MoIr intermetallic (Pnma); TPSS; calculated energy band gap 0.0 eV [measured: MoIr (Pmma): band gap = 0 eV (a metal, no gap)]
CTe2 (Pnma); HSE06+D3; calculated energy band gap 1.6 eV
CeSF (P4/nmm), +1.5% (001) biaxial strain, out-of-plane dimension fixed; PBEsol; calculated energy band gap 0.0 eV [measured: unstrained CeSF (P4/nmm): optical gap = 2.08 eV (at an unstated temperature, by optical spectroscopy)]
Li₃NbS₃Se (R3m); PBEsol+DMFT; calculated energy band gap 2.8 eV
PbFCl, sheet; GLLB-SC; calculated energy band gap 6.0 eV
ScCsSe₂O₈ (P3̄m1); PBEsol0; calculated energy band gap 6.7 eV
Rh₂Ga₂Sn intermetallic (P3̄m1); HSE06; calculated energy band gap 0.0 eV
CBr₂Te₄ (Pna2₁); rVV10; calculated energy band gap 0.5 eV
Mo₄Te₇Se (Cm), biaxially strained by -3.6% in the (100) plane; LDA; calculated energy band gap 0.6 eV
GeSn3S6Te2 (P3m1), +3.38% shear strain between [11-20] and [1-100]; r2SCAN+D3(BJ); calculated energy band gap 0.0 eV
Nb₃VAs₄Te₄ (C2), at a pressure of 8 GPa; HSE06; calculated energy band gap 0.0 eV
hafnium niobium sulfide HfNbS₄ (P3̄m1), uniaxial strain ∥ [11̄00]: +1.6%; HISS; calculated energy band gap 0.0 eV
La₂CCl₂ (P3̄m1), at the lattice parameters of Gd₂CCl₂; HSE06+D3(BJ); calculated energy band gap 0.8 eV
Ge₂N₂O (Cmc2₁); rMGGAC; calculated energy band gap 4.0 eV
rutile SnO2 (P42/mnm), +2.25% shear strain between [110] and [001]; evGW@r2SCAN; calculated energy band gap 3.6 eV [measured: unstrained SnO2 (rutile, P42/mnm): band gap = 3.7 eV (0 K)]
indium telluride InTe₂ (P3̄m1), biaxially strained by -1% in the (101̄0) plane; HSE06; calculated energy band gap 0.0 eV
Hf₂Ni₂Au intermetallic (P4/mbm); SG4; calculated energy band gap 0.0 eV
spinel ZnGa₂O₄ (Fd3̄m); SCAN; calculated energy band gap 3.1 eV
zirconium titanium hafnium sulfide Zr₂TiHfS₈ (P3̄m1); r2SCAN+rVV10; calculated energy band gap 0.7 eV
NbMo₃Se₆Te₂ (P3m1), at a pressure of 2 GPa; HSE06+D3(BJ); calculated energy band gap 0.0 eV
TiRhCoCd (F-43m); HISS; calculated energy band gap 0.0 eV
C₄H₁₂F₄O₂Se₂Sn₂ (P1̄); r2SCAN+D3(BJ)-ATM; calculated energy band gap 4.0 eV
W₂TiS₂Se₄ (P3m1), uniaxial strain ∥ [112̄0]: -1.2%; LDA; calculated energy band gap 0.0 eV
Hf₂CoIn intermetallic (P4/mmm); r2SCAN+SOC; calculated energy band gap 0.0 eV